r2SCAN+rVV10 predicts that ScAgGa (space group P63/mmc) (remark: the magnetic order is undecided) has a magnetization M of 0.1 μB per atom.

DFT (r2SCAN) gives MoCu3 (space group P-1) a V/N of 13 Å3/atom.

DFT (r2SCAN) predicts that BeCd₂O₃ (space group #29) has a V/N of 11 Å3/atom.

r2SCAN+rVV10 predicts that potassium vanadium trioxide (KVO₃) (space group #57) has a V/N of 15 Å3/atom. As measured, KVO3 (Pbcm) has a volume of 15.87 Å³/atom (diffraction).

PBEsol+DMFT at 600 K with a fixed double counting, paramagnetic gives Cr6Ga2GeCN2 (space group Cmcm) (double counting: fixed, bands: pbesol, kelvin: 600) a DMFT-calculated electronic gap of the paramagnet of 0.0 eV, a DMFT mass renormalization of 3.33, a γ per formula unit (DMFT) of 118.5 mJ/(mol K²), a local magnetic moment at long times in dynamical mean-field theory of 1.88 μB and an instantaneous local moment (DFT+DMFT) of 2.66 μB.

hybrid DFT (HSE06) predicts that DyF₆K₃ (space group #225) (remark: 4f levels left out) has a calculated Eg (direct) of 7.93 eV and a calculated SOC-corrected band gap of 7.85 eV.

DFT-PBEsol predicts that C₅Fe₂GaTi₅ (space group #123) has a V/N of 10 Å3/atom.

PBEsol+DMFT at 600 K with a fixed double counting predicts that CHf₃Mn₃ (space group #227) (double counting: fixed, bands: pbesol, kelvin: 600) has a magnetic-ion PDOS normalized to the total DOS at the poorer DMFT gap edge (0 when the gap is absent or determined by a wide band) of 0.00 %.

r2SCANh predicts that Sr2Ga2O5 (space group Pbca) has a calculated Eg of 4.7 eV.

DFT (r2SCAN) gives C₃Zr₄ (space group #13) a density of 6.32 g/cm3, an E_compound − E_competing phases of 0 meV/atom, an energy of cohesion of 7.45 eV atom⁻¹ and a D(EF) of 0.34 per eV per atom.

DFT (r2SCAN) gives Co₂Th (space group #141) a density of 10.44 g/cm3, an E_compound − E_competing phases of 41 meV/atom, an energy of cohesion of 5.21 eV atom⁻¹ and a D(EF) of 0.60 per eV per atom.

the RPA on formation and cohesion (on r2SCAN's orbitals) predicts that BaGa₄ (space group #139) has a cohesive energy E_coh from ACFDT-RPA of 3.03 eV atom⁻¹ and a compound formation energy from RPA total energies of -0.49 eV atom⁻¹.

DFT (r2SCAN) gives the (010) face of AlAu₅Cu₂ (space group #55) a work function of 4.7 eV.

r2SCAN+rVV10 predicts that Se₄SnY₂ (space group #166) has a V/N of 28 Å3/atom.

hybrid DFT (HSE06) gives GaK₂O₄Tl (space group #82) a calculated Eg of 2.8 eV.

DFT (r2SCAN) predicts that the (111) face of Al₂O₇Si₂ (space group #12) (remark: perhaps lowered by a distortion) has a specific surface energy of 0.7 J m-2.

DFT (r2SCAN) gives K2NiF4-type SRO214 (remark: the magnetic order is undecided) a largest atom-resolved magnetic moment of 1.09 μB, a magnetization of 0.24 T, an abs((N_↑ − N_↓)/(N_↑ + N_↓)) at EF of 99 % and an energy of the lowest non-ferromagnetic order relative to the ferromagnetic state of 2 meV per magnetic atom.

DFT (r2SCAN) predicts that Ga₃La₃Th₄ (space group #11) has a V/N of 30 Å3/atom.

DFT (r2SCAN) gives AlBMgO₄ (space group #62) a magnetization M of 0.0 μB per atom.

r2SCAN+rVV10 gives the (210) face of zinc tin antimonide (ZnSnSb₂) (space group #216) (remark: perhaps lowered by a distortion) a specific surface energy of 0.7 J m-2.

hybrid DFT (HSE06) gives cubic hafnium dioxide (space group #225) a calculated Eg of 5.4 eV. Experimentally, HfO2 (phase not stated) has a band gap of 6.0 eV (gate oxide).

DFT (r2SCAN) gives orthorhombic dicalcium silicide (space group #62) a V/N of 28 Å3/atom.

r2SCAN+U+rVV10 gives CoO₆SnY₂ (space group #73) a largest atom-resolved magnetic moment of 2.62 μB, a magnetization of 0.00 T and an energy of the lowest non-ferromagnetic order relative to the ferromagnetic state of -2 meV per magnetic atom.

DFT (r2SCAN) predicts that the (20-1) surface of Sr2O2(O2) (space group C2/m) has a valence band maximum below the vacuum level of 4.8 eV.

r2SCAN+rVV10 predicts that Ca38Mn7Bi15N15 (space group C2/m) has an E_f of -1.1 eV atom⁻¹.

DFT (r2SCAN) gives B₄HfMn (space group #65) an incompressibility of 237 GPa.

a learned potential gives zinc-blende indium monobismuthide (pair: Bi In) an energy cost of the most favorable two-atom site exchange from a machine learning interatomic potential, in cells relaxed by that potential and not by DFT of 1.00 eV and a lowest alternative site-ordering energy with the crystal as zero, by MLIP on cells optimised with the MLIP and not DFT (smallest cells, or any cell when clearly below zero) of 72 meV/atom.

r2SCAN+rVV10 gives Cr₂S₅Y₂ (space group #14) an E_f of -1.7 eV atom⁻¹.

DFT (r2SCAN) gives AuFeNi₂ (space group #63) an E_f of -0.1 eV atom⁻¹.

r2SCAN+rVV10 predicts that Sn3SbAs (space group P3m1) has an E_f of 0.0 eV atom⁻¹.

DFT (r2SCAN) predicts that CaScGaH2 (space group I4mm) has an incompressibility of 64 GPa.

BEEF-vdW predicts that TiW (space group #227) has a magnetization M of 0.0 μB per atom.